{"compound": "YRh2Ga3", "space_group": "P6/mmm", "method": "DFT-PBEsol", "density of states within about 0.2 eV of the Fermi level [states/eV per atom]": 0.562, "shear modulus (Hill average) [GPa]": 56.76, "Young's modulus (Hill average) [GPa]": 150.2, "elastic constant C11 [GPa]": 194.6, "elastic constant C12 [GPa]": 96.49, "elastic constant C13 [GPa]": 105.8}
{"compound": "ZrTiGe2O8", "space_group": "I-4", "method": "r2SCAN+D3(BJ)-ATM", "calculated band gap [eV]": 3.04}
{"compound": "LaScMo10", "space_group": "I4/mmm", "method": "DFT (r2SCAN)", "density [g/cm³]": 9.300, "mean distance to the nearest neighbour [Å]": 2.755, "lattice constant a [Å]": 4.497, "lattice constant c [Å]": 20.19, "mean distance from Sc to its 14 nearest neighbours [Å]": 3.112, "mean distance from La to its 14 nearest neighbours [Å]": 3.114}
{"compound": "AgCuZnTiSe4", "space_group": "I-4", "method": "DFT (r2SCAN)", "calculated band gap [eV]": 0.81}
{"compound": "CdHgZn4Se2Te4", "space_group": "P2", "method": "WC", "remark": "doubtful: it includes the strain energy of another functional's geometry", "formation energy [eV/atom]": -0.30}
{"compound": "ZrPbO4", "space_group": "I-4m2", "method": "DFT-PBEsol", "volume [Å³/atom]": 15.2}
{"compound": "Sr2SSe", "space_group": "R-3m", "method": "r2SCAN-L", "calculated smallest direct gap [eV]": 3.064}
{"compound": "Rb2ZnGeSe4", "space_group": "I-42m", "method": "DFT-PBEsol", "bulk modulus [GPa]": 24}
{"compound": "TiV3", "space_group": "P4/mmm", "system": "on the lattice of TiNb3", "method": "AM05+SOC", "net magnetic moment [μB/atom]": 0.51}
{"compound": "Ni3Fe", "space_group": "I4/mmm", "method": "DFT (r2SCAN)", "volume [Å³/atom]": 10.8, "experiment": "Ni3Fe (Pm-3m): volume = 11.14 Å³/atom (diffraction)"}
{"compound": "Ba2Y2LiAg3", "space_group": "I4mm", "system": "-1.5% uniaxial strain along [001], other dimensions held", "method": "DFT (r2SCAN)", "lowest optical phonon at the zone centre (negative if imaginary) [cm⁻¹]": 46.61}
{"compound": "Pd7In", "space_group": "I4/mmm", "system": "+3% uniaxial strain along [100], other dimensions held", "method": "DFT (LDA)", "density of states within about 0.2 eV of the Fermi level [states/eV per atom]": 1.357}
{"compound": "W4C3", "space_group": "R3m", "method": "DFT (r2SCAN)", "density of states within about 0.2 eV of the Fermi level [states/eV per atom]": 0.458}
{"compound": "Ca2AuSi", "space_group": "Fm-3m", "method": "PET-OMAD-S (machine-learned potential)", "lowest optical phonon at the zone centre (negative if imaginary) [cm⁻¹]": 70.79}
{"compound": "Cs2NaInBr4", "space_group": "P2/m", "method": "hybrid DFT (HSE06)", "calculated smallest direct gap [eV]": 3.828}
{"compound": "Sc2TeS", "space_group": "R3m", "method": "DFT-PBEsol", "density of states within about 0.2 eV of the Fermi level [states/eV per atom]": 0.215, "mean Fermi velocity [10⁵ m/s]": 2.984}
{"compound": "CaGaSi", "space_group": "Imma", "method": "rVV10", "density of states within about 0.2 eV of the Fermi level [states/eV per atom]": 0.357}
{"compound": "YSbSe", "space_group": "I4/mmm", "method": "SevenNet-0 (machine-learned potential)", "remark": "without LO-TO splitting", "highest zone-center phonon frequency [cm-1]": 145}
{"compound": "In2Al2NAs3", "space_group": "Amm2", "method": "DFT (r2SCAN)", "volume [Å³/atom]": 21.8}
{"compound": "GaAl3PAs3", "space_group": "Cm", "system": "-1.5% biaxial strain in the (010) plane", "method": "GFN1-xTB (tight binding)", "energy relative to the unstrained cell [meV/atom]": 3.863, "mean in-plane stress, positive in tension [GPa]": -1.890}
{"compound": "AlBN2", "space_group": "R3m", "system": "+1.5% uniaxial strain along [0001]", "method": "DFT (r2SCAN)", "lowest optical phonon at the zone centre (negative if imaginary) [cm⁻¹]": 168.2, "mean lattice thermal conductivity at 300 K [W/(m K)]": 34.06, "lattice thermal conductivity across the c axis at 300 K [W/(m K)]": 36.74, "mean lattice thermal conductivity at 300 K with a single isotope of each element [W/(m K)]": 34.60}
{"compound": "LiAg4Cl5", "space_group": "I4/m", "method": "hybrid DFT (HSE06)", "volume [Å³/atom]": 21.2}
{"compound": "A15 Ta3Au", "system": "+1% uniaxial strain along [001], other dimensions held", "method": "EAM (force field)", "remark": "without LO-TO splitting", "highest zone-center phonon frequency [cm-1]": 196}
{"compound": "ZrTiNb2N2", "space_group": "Pm", "method": "WC", "density of states within about 0.2 eV of the Fermi level [states/eV per atom]": 0.424}